DFT results

When Al substituting for Sb in tetradymite-type Sb2SeTe2 (R-3m) (7.14% Al) is calculated with r²SCAN+rVV10, the unit-cell parameter a is 4.185 Å, the c is 30.50 Å, the average of the 6 shortest interatomic distances from the doping site is 2.733 Å and the atomic volume change ΔΩ/Ω_0 is -0.458 %.
When HgInCl (I4/mmm) is calculated with HSE06, the density of states within about 0.4 eV of the Fermi energy is 0.069 states/eV per atom.
When RhNi4(100) surface (I4/m) (8.4 Å thick) is calculated with r2SCAN, the surface formation energy is 2.57 J m⁻².
When BaCaZn (I4mm) is calculated with LDA, the formation enthalpy is -0.07 eV/atom.
We ran r2SCAN on a neutral vacant Mo site in ZrMo2N3 (P63/mcm) (36-atom supercell) and found that its mean radial displacement of the defect's first coordination shell (positive outward) is 0.084 Å and its max. displacement of host atoms is 0.163 Å.
We ran PBEsol on Sc2InN (Cmcm) and found that its formation enthalpy is -1.26 eV/atom.
We ran LDA on Tl2HgBr4(001) surface (C2/m) (7.4 Å thick) and found that its ionization energy is 5.86 eV.
We ran MS1 on a Ga-on-Zn substitution (site 2 of 4) in CdHg3Zn4S8 (P3m1) (1 out of 12) (remark: doubtful: it includes the strain energy of another functional's geometry) and found that its energy of substitution is 1.22 eV.
We ran mBEEF on the neutral S self-interstitial in LaScNiS3 (P21/m) (24-atom supercell) and found that its calculated HOMO-LUMO gap is 0.000 eV.
When cubic boron monoarsenide(110) surface (11.8 Å thick) is calculated with HSE06@PBE, the calculated smallest valence-to-conduction band gap at the same k-point is 2.070 eV. Experiment gives bulk BAs (zinc blende, F-43m) a smallest direct gap of 4.12 eV (300 K, spectroscopic ellipsometry).
We ran r2SCAN on θ-tantalum(III) nitride and found that its volume per atom is 10.8 Å3/atom. When it is measured, the volume is 10.78 Å³/atom (diffraction).
When Ni2AlP (P21/c) is calculated with PBEsol, the volume per atom is 12.1 Å3/atom.